Simulation summary

Sn4GeS4Se (space group R3m, no. 160) by r²SCAN → directionally averaged hole effective mass (harmonic mean) 0.267 mₑ
W3MoO12 (space group I4mm, no. 107), -1.2% uniaxial strain along [100] by PET-OMAD-S (machine-learned potential) → energy relative to the unstrained structure 3.015 meV atom⁻¹, uniaxial tensile stress (negative in compression) -5.698 GPa
RhPt8 (space group I4/mmm), +1.5% uniaxial strain along [001] by BLYP → N(E) within ~0.2 eV of EF 1.905 states/eV per atom
SrLaSn4 (space group P2/m, no. 10) by MACE-MPA-0 (machine-learned potential) (remark: without LO-TO splitting) → maximum zone-center phonon frequency (no LO-TO splitting) 140 cm^-1
Fe3Ni2 (space group P4/mmm), -0.8% uniaxial strain along [100] by r²SCAN → cell volume per atom 11 A^3/atom
NbCr3C4 (space group Fmm2, no. 42) by rMS-RPBEl → N(E) within ~0.2 eV of EF 0.410 states/eV per atom
CsYbF3 (space group Pm-3m, no. 221) by GGA-PBEsol → cell volume per atom 17 A^3/atom
NbRh3 (space group P63/mmc) by r²SCAN → cell volume per atom 14 A^3/atom; vs experiment: NbRh3 (Pm-3m): volume 14.43 Å³/atom (diffraction)
LaPt4CuGa2 (space group C2/m, no. 12), +0.75% biaxial strain in the (001) plane by GGA-PBEsol (remark: doubtful: it relaxed to a cell whose proportions differ from the given one's by over 8%) → cell volume per atom 17 A^3/atom
WMoSSe3 (space group P2_1/m, no. 11), at 1.5 GPa by r2SCAN+D3(BJ) → conduction-band effective mass 0.80 mₑ
RhCo7 (space group P-6m2, no. 187), -1.2% biaxial strain in the (11-20) plane by r²SCAN → cell volume per atom 11 A^3/atom
CoSi2 (space group Pnnm) by vdW-DF-C09 → N(E) within ~0.4 eV of EF 0.464 states/eV per atom